DFT results

formula  symmetry  method  remark  result  experiment
Ga2SnBr8  C2/m  optB86b-vdW  -  V/N 34 A^3/atom  -
AuCl  P21/m  r2SCAN+rVV10  -  V/N 24 A^3/atom  -
LuPb3  I4/mmm  DFT-r2SCAN  -  density ρ 11.72 g cm⁻³; formation energy with respect to competing phases 39 meV atom⁻¹; cohesive energy 3.42 eV per atom; total density of states (TDOS) at E$_{F}$ 0.54 per eV per atom  -
Sr$_{3}$BiI$_{3}$  Pm$\bar{3}$m, #221  DFT-PBE  -  density ρ 4.59 g cm⁻³; formation energy with respect to competing phases -34 meV atom⁻¹; cohesive energy 3.08 eV per atom  -
Tl3NbTe4  I-43m  DFT-r2SCAN  -  net magnetization 0.0 μB/atom  -
Be$_{2}$SiON$_{2}$  Cmc2$_{1}$, #36  DFT-r2SCAN  -  net magnetization 0.0 μB/atom  -
KAlO$_{2}$  I$\bar{4}$2d, #122  DFT-r2SCAN  -  E$_{f}$ -2.8 eV per atom  KAlO2 (Pbca): formation enthalpy -1141 kJ/mol, or -2.956 eV/atom (298 K)
PdPtI$_{4}$  P2$_{1}$, #4  rev-vdW-DF2  -  V/N 32 A^3/atom  -
Mn$_{5}$Co$_{3}$Si$_{2}$  I4$_{1}$md, #109  r2SCAN+rVV10  -  calculated band-gap energy 0.0 eV  -
SrCu$_{2}$ZnO$_{4}$  I4mm, #107  DFT-HSE06  -  V/N 14 A^3/atom  -
Zr6TiFe14Co8  Fm-3m  DFT-r2SCAN  -  net magnetization 1.4 μB/atom  -
LiMn$_{2}$O$_{4}$  Imma, #74  r2SCAN+U+rVV10  -  E$_{f}$ -2.1 eV per atom  LiMn2O4 (Fd-3m): formation enthalpy -1381 kJ/mol (298 K)
Ce$_{2}$N  R$\bar{3}$m, #166  DFT-r2SCAN  -  density ρ 6.92 g cm⁻³; formation energy with respect to competing phases 115 meV atom⁻¹; cohesive energy 5.26 eV per atom; total density of states (TDOS) at E$_{F}$ 1.28 per eV per atom  -
AgSnP$_{2}$Se$_{6}$  C2, #5  optB86b-vdW  -  net magnetization 0.0 μB/atom  -
Tl2Hg3S4  C2  r2SCAN+rVV10  -  E$_{f}$ -0.2 eV per atom  -
LiFeS2  P1  DFT-r2SCAN  -  density ρ 2.65 g cm⁻³; formation energy with respect to competing phases 34 meV atom⁻¹; cohesive energy 3.95 eV per atom  -
PrPaO$_{4}$  I4$_{1}$/amd, #141  DFT-r2SCAN  4f moments left out  net magnetization 0.0 μB/atom  -
Ba$_{3}$Ca$_{2}$Ti$_{2}$O$_{9}$  R$\bar{3}$m, #166  DFT-r2SCAN  -  shear elastic modulus 65 GPa; Young's modulus (Y) 162 GPa  -
PmMg$_{9}$Cd$_{6}$Bi$_{11}$  P1, #1  DFT-r2SCAN  -  V/N 32 A^3/atom  -
MnFeS$_{2}$  Pccm, #49  DFT-PBEsol  -  density ρ 4.47 g cm⁻³; total density of states (TDOS) at E$_{F}$ 0.74 per eV per atom  -
La4MgMn4I  P4/m  DFT-PBE  -  net magnetization 1.1 μB/atom  -
BaSrCa$_{2}$Te$_{4}$  P4/nmm, #129  DFT-r2SCAN  -  calculated minimum vertical gap between the valence and conduction bands 1.67 eV  -
In$_{2}$AsP  P$\bar{4}$m2, #115  DFT-r2SCAN  -  E$_{f}$ -0.4 eV per atom  -
LiMnFeO$_{4}$  Imma, #74  r2SCAN+rVV10  -  calculated band-gap energy 1.1 eV  -